First-principles data

Al2AsP [P-4m2] | GGA-PBEsol | theoretical Eg 1.14 eV
AlGaN2 (11-20) [P3m1], d_slab = 6.3 Å | HSE06@PBE | theoretical Eg 3.52 eV
Sn3GeTe4Se4, sheet | HSEsol | theoretical Eg 0.00 eV
BeFeNiSi, (110) film, about 8 Å thick, with Mg for the outermost Be | GGA-PBE | theoretical Eg 0.00 eV
Mg4I5Br3 [Cm], sheet, N = 2 layers | PBE+D3 | theoretical Eg 3.73 eV
ZrSeTe [R3m], sheet, N = 3 layers | LDA+SOC (remark: doubtful: the gap is so narrow that the bands may be crossed or inverted) | theoretical Eg 0.07 eV
NbTaSc2Sr4O12 [I4/mmm] | HSE | theoretical Eg 2.26 eV
ZnMgO2 (11-20) [R-3m], d_slab = 6.1 Å | PBE0@PBE | theoretical Eg 3.44 eV; vs observed: ZnMgO2 (alloy, P63mc): band gap = 4.5 eV (film)
InCl [Cmcm] | HSE06@PBE | theoretical Eg 1.71 eV
ferroelectric orthorhombic ZrO2 (100), d_slab = 10.5 Å | r²SCAN (remark: doubtful: the cells may differ in a second way, such as a distortion that only some of them made, so their differences needn't come from the stated change) | theoretical Eg 3.98 eV; vs observed: bulk ZrO2 (phase not stated): band gap = 5.8 eV (indirect)
BiPO4 [Cmcm] | WC | theoretical Eg 3.74 eV; vs observed: BiPO4 (P21/c): band gap = 3.87 eV (powder, diffuse reflectance)
Ti2O3 [R-3c], (0001) surface, 4.6 Å film | LDA | theoretical Eg 0.00 eV; vs observed: bulk Ti2O3 (α, R-3c): band gap = 0.1 eV (approximate value)
rocksalt MgO (001), d_slab = 8.5 Å | HSE | theoretical Eg 4.90 eV; vs observed: bulk MgO (rock-salt, Fm-3m): band gap = 7.8 eV (approximate)
SnSi5 [Imm2] | HSE06@PBE | theoretical Eg 0.87 eV
Sn2GeSeTe2 (11-20) [P3m1], d_slab = 6.4 Å | HSE06@PBE | theoretical Eg 0.64 eV
PbF2 (111) [Fm-3m], d_slab = 13.8 Å | HSE06@PBE | theoretical Eg 5.66 eV; vs observed: bulk PbF2 (Fm-3m): band gap = 5.84 eV (298 K, reflectance)
MoCaO4 (001) [I41/a], d_slab = 13.8 Å | HSE06@PBE | theoretical Eg 5.21 eV; vs observed: bulk MoCaO4 (tetragonal scheelite, I41/a): band gap = 3.79 eV (powder, UV-vis diffuse reflectance)
Pt (001) [Fm-3m], d_slab = 7.9 Å | r2SCAN+SOC | theoretical Eg 0.00 eV; vs observed: bulk Pt (Fm-3m): band gap = 0 eV (a metal, no gap)
PTaC2 [P3m1], sheet, N = 2 layers | LDA | theoretical Eg 0.00 eV
HfLi2F6 [P-31m] | HSE06@PBE | theoretical Eg 10.02 eV
AlOCl [Pmmn] | optB86b-vdW | theoretical Eg 5.95 eV
GeSb2Te4 [R3m], sheet, 1-layer | HSE | theoretical Eg 0.60 eV
TiZrHf2S8 [P2/m], sheet, N = 3 layers | HSE | theoretical Eg 1.51 eV
In3TeSeS, sheet | r2SCAN+D4 | theoretical Eg 1.74 eV